{"formula": "Fr3HI2", "sg": "P-3m1, #164", "xc": "PBEsol+SOC", "calculated smallest direct gap [eV]": 2.688}
{"formula": "RhCo4Ga5", "sg": "P4/mmm", "xc": "HSE06 hybrid DFT", "density of states within about 0.2 eV of the Fermi level [states/eV per atom]": 0.316, "spin polarisation near the Fermi level [%]": -19.00, "largest spin moment on one atom [μB]": 1.198}
{"formula": "tantalum monophosphide", "sg": "Fm-3m, #225", "lab value": "TaP (I41md): bulk modulus = 225 GPa (synchrotron XRD in a diamond anvil cell)", "xc": "SOGGA11", "bulk modulus [GPa]": 171}
{"formula": "PrSeCl", "sg": "P4/nmm, #129", "xc": "r2SCAN meta-GGA", "volume [Å³ per atom]": 24.4}
{"formula": "C26H16", "sg": "P-1, #2", "case": "at 2 GPa", "xc": "vdW-DF2", "remark": "without LO-TO splitting", "top optical phonon [cm⁻¹]": 3144}
{"formula": "C18H10Cl2O2S2", "sg": "P-1, #2", "lab value": "optical gap = 2.08 eV (295 K, optical spectroscopy)", "xc": "evGW0@r²SCAN", "calculated band gap [eV]": 3.15}
{"formula": "Sr2RuZnO6", "sg": "C2/m, #12", "xc": "CHGNet 0.3.0 (machine-learned potential)", "shear modulus (Hill average) [GPa]": 33.61, "Young's modulus (Hill average) [GPa]": 92.39, "Poisson's ratio (Hill average)": 0.374, "longitudinal speed of sound in a polycrystal [km/s]": 5.406, "transverse speed of sound in a polycrystal [km/s]": 2.421, "elastic Debye temperature [K]": 348.8}
{"formula": "SnTe2", "sg": "P63mc", "xc": "r²SCAN+rVV10", "density of states within about 0.2 eV of the Fermi level [states/eV per atom]": 0.321}